DFT results

Task: estimate the WC result for Ge in R-3m.
Answer: calculated VBM–CBM gap 0.00 eV

Q: What does GGA-PBEsol give for V3Se4 in P-1 (+0.75% uniaxial strain along [100])?
A: The calculated VBM–CBM gap is 0.00 eV.

Q: What does GGA-PBEsol give for orthorhombic PbCd2HgSe4 in Ama2, #40?
A: The enthalpy of formation is -0.37 eV per atom.

Q: What does r²SCAN give for tetragonal Rb2SCl4Br2 in I4/mmm, #139?
A: The calculated VBM–CBM gap is 1.87 eV.

Task: estimate the MGGAC result for rhombohedral MoSbF6 in R-3, #148.
Answer: conduction-band effective mass 0.82 m₀

Q: What does r²SCAN give for orthorhombic InGa5Al2P2As6 in Fmm2, #42?
A: The conduction-band effective mass is 0.10 m₀.

As measured, TaO2 (P42/mnm) has a band gap of 0.3 eV (film, spectroscopic ellipsometry).
Q: What does HSE06 give for monoclinic TaO2 in P21/c, #14?
A: The calculated VBM–CBM gap is 0.92 eV.

As measured, GeAs (C2/m) has a band gap of 0.8 eV (monoclinic layered, single crystal, 77 K, scanning tunnelling spectroscopy).
Q: What does SCAN+rVV10 give for monoclinic GeAs in C2/m, #12?
A: The calculated VBM–CBM gap is 0.49 eV.